Formula; Space group; System; Theory; Remark; Average volume per atom [Å^3/atom]; observed
W2MoSnS8; P-6m2, #187; -; GFN1-xTB (tight binding); doubtful: it relaxed to a cell whose proportions differ from the given one's by over 8%; 17.1; -
MgHgO2; P3m1, #156; -; GGA-PBEsol; -; 14.4; -
PdNi6Cu2Sn3; P-3m1, #164; at 1.5 GPa; GGA-PBE; -; 13.6; -
Sr2ZrSnO6; P4/m; +2% biaxial strain in the (001) plane; rigid-ion Morse (force field); -; 14.2; -
TiNbGe2; Cmmm, #65; -; GGA-PBE; -; 16.6; -
TaPtSe4; P2/m, #10; at 2 GPa; r2SCAN+rVV10; -; 21.8; -
MnCoNi; P3m1, #156; -1.5% biaxial strain in the (0001) plane; GGA-PBEsol; -; 10.0; -
CsPd2F5; Imma, #74; +1.5% biaxial strain in the (001) plane; GGA-PBE; -; 18.6; unstrained CsPd2F5 (Imma): volume 17.03 Å³/atom (diffraction)
PdSn4; Ccce, #68; -; r²SCAN; -; 24.2; volume 23.55 Å³/atom (diffraction)
Pt2CuAl5; Pm, #6; +3% biaxial strain in the (010) plane; GGA-PBEsol; -; 14.7; -
In3AlP4; P-43m, #215; -; WC; -; 24.0; -
LiC; Immm; +2% biaxial strain in the (010) plane; PBEsol+D3(BJ); -; 11.3; unstrained LiC (Immm): volume 11.99 Å³/atom (diffraction)